Computed values

crystal  space group  case  experimental value  theory  remark  result
MgLa2TlN  P4/mmm  -  -  SevenNet-l3i5 (machine-learned potential)  -  K0 70 GPa
BaCa2Ta2O8  R3m  -  -  r2SCAN  -  ρ_calc 5.763 g/cm3; mean NN distance 1.964 angstrom; cell parameter a 5.980 angstrom; lattice constant c 19.74 angstrom; mean separation ⟨d⟩ between barium and its 4 closest neighbors 2.511 angstrom; mean separation ⟨d⟩ between calcium and its 4 closest neighbors 2.450 angstrom
AlN  P42/mnm  at 3 GPa  AlN (F-43m): highest zone-centre phonon 646 cm⁻¹ (film, infrared spectroscopic ellipsometry)  PBEsol  without LO-TO splitting  top zone-centre optical mode 818 cm^-1
Nb2TiC3  Immm  -  -  PBEsol  -  resistivity ρ at 300 K 16.9 uOhm cm
LuZrZn6  P-6m2  -  -  PBEsol  doubtful: the cell is unstable against strain in DFT  elastic constant C11 88.26 GPa; elastic constant C12 134.3 GPa; elastic constant C13 67.16 GPa; elastic constant C33 187.7 GPa; elastic constant C44 46.48 GPa
CdZnS2  P-4m2  +1.6% [001] uniaxial strain  -  AM05  -  calculated Eg^dir 1.357 eV
ilmenite-type CuVO3  R-3  -  -  HSE06  -  E_form -1.74 eV atom⁻¹
GeSi5C2  Pmm2  +3.6% [100] uniaxial strain  -  r2SCAN  -  lowest optical-branch frequency at the BZ center (negative for an imaginary mode) 113.3 cm^-1